How well do first-principles methods describe hexagonal K2SiF6 (P63mc)?

Volume. Calculations give 13.77 Å³/atom with DFT-r2SCAN. Experiment gives 14.16 Å³/atom (diffraction).